ordered WS0.25Se1.75 (space group P3m1) by r2SCAN+rVV10 → calculated band gap 0.90 eV
PtCuCo (space group P63/mmc) by PBE → formation energy 0.10 eV/atom
titanium orthosilicate (space group Cmmm) by r2SCAN+rVV10 (remark: doubtful: it includes the strain energy of another functional's geometry) → formation energy -3.15 eV/atom
TiHfSr3O7 (space group I4mm) by WC (remark: doubtful: it includes the strain energy of another functional's geometry) → formation energy -3.38 eV/atom
AlNbHfC (space group P-3m1) by r2SCAN → density of states within about 0.2 eV of the Fermi level 0.322 states/eV per atom
AlGa2P3 (space group P3m1), ε_[1-100] = -1.2%, uniaxial by PBE → calculated smallest direct gap 1.693 eV
Ga4TeSe3 (space group P3m1), -2% biaxial strain in the (0001) plane by PBE0@PBE → calculated band gap 1.90 eV
InAgCl4 (space group C2/m), +0.75% (100) biaxial strain by PET-OMAD-S+D3(BJ) (machine-learned potential) → lowest optical phonon at the zone centre (negative if imaginary) 35.86 cm⁻¹
ordered Cd0.5Hg0.5S0.5Se0.5 (space group R3m), ε_[0001] = +2.4%, uniaxial by PBEsol → mean transverse strain -0.740 %
ordered Mn3In0.5Ga0.5C (space group P4/mmm), +3% (001) biaxial strain by PBE → volume 12.1 Å³/atom
SbGaSe2Te (space group R3m) by r2SCAN+D3(BJ)-ATM (remark: doubtful: the gap is so narrow that the bands may be crossed or inverted) → calculated smallest direct gap 0.488 eV
Si2CO6 (space group C2), ε_[010] = +1.2%, uniaxial by PBE → mean electron effective mass 0.77 m_e
cubic STO (space group Pm-3m), +2% [001] uniaxial strain, lateral dimensions fixed by PBE (remark: doubtful) → hole mass (harmonic mean over directions) 1.225 m_e
NbHf3O8 (space group P-4m2) by PBE → volume 11.2 Å³/atom
TaMn2 (space group P63/mmc), -3% biaxial strain in the (10-10) plane by MACE-MPA-0 (machine-learned potential) → energy relative to the unstrained cell 21.72 meV/atom, mean in-plane stress, positive in tension -9.525 GPa
NbN (space group P63mc) by PET-OMAD-S (machine-learned potential) → volume 12.8 Å³/atom; vs experimental value: NbN (Fm-3m): volume = 10.47 Å³/atom (diffraction)
CuHgO (space group Cmme), at the lattice parameters of InCuO by WC → density of states within about 0.2 eV of the Fermi level 0.387 states/eV per atom
ThSb2 (space group P4/nmm), -0.75% biaxial strain in the (110) plane by r2SCAN → volume 29.5 Å³/atom; vs experimental value: unstrained ThSb2 (P4/nmm): volume = 28.97 Å³/atom (diffraction)
MoReTe4, sheet by PBEsol → mean distance to the nearest neighbour 2.677 Å, height between the outermost atoms 4.020 Å, lattice constant a 3.351 Å, lattice constant b 6.163 Å, mean distance from the Te site to its 3 nearest neighbours 2.718 Å
Cu2InGaS4 (space group I-4), -0.5% biaxial strain in the (001) plane by MACE-MPA-0+D3(BJ) (machine-learned potential) → volume 19.7 Å³/atom
CoMgO2 (space group Pmmm), -2% (100) biaxial strain by LDA → volume 8.6 Å³/atom
R-niobium(V) oxide, ε_[010] = +1%, uniaxial by PBEsol → energy relative to the unstrained cell 0.949 meV/atom, uniaxial stress, positive in tension 2.270 GPa
NbSSe (space group R3m) by GFN1-xTB (tight binding) → volume 16.4 Å³/atom
ordered In0.5Ga0.5Se0.25Te0.75 (space group Fmm2), at a pressure of 1.5 GPa by LDA → volume 26.1 Å³/atom
AuScGe (space group P42/mmc) by WC (remark: doubtful: it includes the strain energy of another functional's geometry) → energy relative to the F-43m order 338.4 meV/atom
Co (space group Im-3m) by CHGNet 0.3.0 (machine-learned potential) (remark: doubtful: the cell is unstable against strain in DFT) → elastic constant C11 40.10 GPa, elastic constant C12 137.6 GPa, elastic constant C44 87.93 GPa
ordered PdGe0.5Si0.5 (space group Pmc21) by PBEsol → volume 15.2 Å³/atom
Al2Ga2In3P7 (space group R3m), +2.4% (10-10) biaxial strain by LDA → lattice constant a 3.931 Å, lattice constant c 69.66 Å, density 3.955 g/cm³, mean distance to the nearest neighbour 2.405 Å, shortest distance from Al to its first shell of neighbours 2.377 Å, longest distance from Al to its first shell of neighbours 2.428 Å
ScBiMnTe4, 2D form by PBE → mean distance to the nearest neighbour 2.934 Å, height between the outermost atoms 10.60 Å, lattice constant a 4.239 Å, mean distance from the Sc site to its 6 nearest neighbours 2.986 Å
HfSnO4 (space group P-4m2) by LAK (remark: doubtful: it includes the strain energy of another functional's geometry) → formation energy -2.86 eV/atom
Ti5Te4 (space group I4/m), at a pressure of 4 GPa by r2SCAN+rVV10 → calculated band gap 0.00 eV
GaBAs2 (space group R3m) by PBE → volume 18.7 Å³/atom